First-principles data

Formula; Symmetry; System; Theory; Remark; Result
Mg5Te3Se2; I-4m2, No. 119; -; r2SCAN; -; energy of formation -1.2 eV/atom
Hf3Tc2Pt; P4/mmm, No. 123; -; r2SCAN; -; "density 14.67 g/cm³; energy above competing phases -11 meV/atom; cohesive energy 7.03 eV/atom; states at Fermi level 0.26 per eV per atom"
Sr5Mn5O13; P4/m, No. 83; -; r2SCAN+U; -; net moment 0.0 μB/atom
Ag2CdSnSe3S; Cm, No. 8; (010) facet; r2SCAN; -; surface energy 0.4 J/m2
Gd(OH)2Cl; P21/m; -; an estimate of Ce³⁺'s light (PBEsol ΔSCF and a learned potential's force constants, scaled to measurement); -; estimated energy of Ce³⁺'s 5d-4f emission 3.25 eV
YBiV2O8; I-4m2, No. 119; -; r2SCAN; -; net moment 0.0 μB/atom
La2MgMnO6; R-3, No. 148; -; r2SCAN; -; "density 6.47 g/cm³; energy above competing phases -75 meV/atom; cohesive energy 6.17 eV/atom"
Y4Sb3Se; Cmmm, No. 65; -; r2SCAN+rVV10; -; energy of formation -1.6 eV/atom
Ag2HgSnTe2S2; C2, No. 5; -; r2SCAN+rVV10; with spin-orbit coupling; energy above competing phases 61 meV/atom
Ir5Pd; Cmmm, No. 65; (131) facet; r2SCAN; -; adsorption energy of whole H2O in r2SCAN -0.48 eV
orthorhombic CaZrO3; Pnma, No. 62; face: (0 0 1), atoms: as cut; a search for surface states (r2SCAN); -; "calculated part of the gap that surface states fill 2.05 eV; calculated reach of filled surface states into the gap 2.01 eV; calculated reach of empty surface states into the gap 0.04 eV"
SrPd2Sb2; P4/nmm; neutral Sb vacancy; r2SCAN; -; change of the net moment by a vacancy 0.00 μB